{"compound": "BiInSnGeTe6", "space_group": "P-3", "system": "temperature: 900, bands: hse06, carriers: electrons, doping: 19", "method": "AMSET without the carriers' screening of phonons (r2SCAN's bands fitted to HSE06's, with spin-orbit coupling)", "n-type carrier mobility at 900 K computed with AMSET [cm2/V·s]": 32, "AMSET electron mobility along the second-best axis at 900 K [cm2/V·s]": 37, "relative contribution of polar optical phonons to electron scattering in the pure crystal at 900 K [%]": 96, "electron POP scattering rate at 900 K (undoped crystal) [per ps]": 130.7, "electron drift mobility μ computed using AMSET at a carrier density of 10¹⁹ cm⁻³ and 900 K [cm2/V·s]": 30, "AMSET n-type conductivity at 900 K for n = 10¹⁹ cm⁻³ [S/cm]": 49}
{"compound": "AlGeO3", "space_group": "P-3", "method": "G0W0@r2SCAN, with spin-orbit coupling where it matters, averaged at 300 K, over all directions", "avg. m_h* at the G0W0 level [m0]": 1.32}
{"compound": "Ag3SnGe3SiP6 (031) surface", "space_group": "Cm", "method": "r2SCAN+rVV10", "surface energy σ [J/m²]": 1.02}
{"compound": "Sr3Ca2Pt4Zn2P6", "space_group": "P-3m1", "method": "r2SCAN", "intraband plasma frequency maximised over crystal directions [eV]": 5.31, "ρ_0λ [10⁻¹⁶ Ω m²]": 21.4, "ρ × λ (best axis) [10⁻¹⁶ Ω m²]": 14.3, "rms Fermi velocity [10⁵ m/s]": 7.32, "ω_p,mid/ω_p,min": 17.7}
{"compound": "GaN", "space_group": "P42/mnm", "method": "HSE06", "mean atomic volume [A^3/atom]": 11.9, "experimental value": "GaN (P63mc): volume = 11.52 Å³/atom (diffraction)"}
{"compound": "Li2LaAlSe4", "space_group": "I-42m", "system": "(100) surface", "method": "r2SCAN", "surface energy σ [J/m²]": 0.39}
{"compound": "Cd2PCl", "space_group": "I-42d", "system": "(101) surface", "method": "r2SCAN+rVV10", "remark": "perhaps lowered by a distortion", "surface energy σ [J/m²]": 0.50}
{"compound": "cassiterite (SnO2)", "method": "HSE06", "calculated smallest valence-to-conduction band separation at the same k-point [eV]": 2.84, "experimental value": "band gap = 3.5 eV (n-type electrode)"}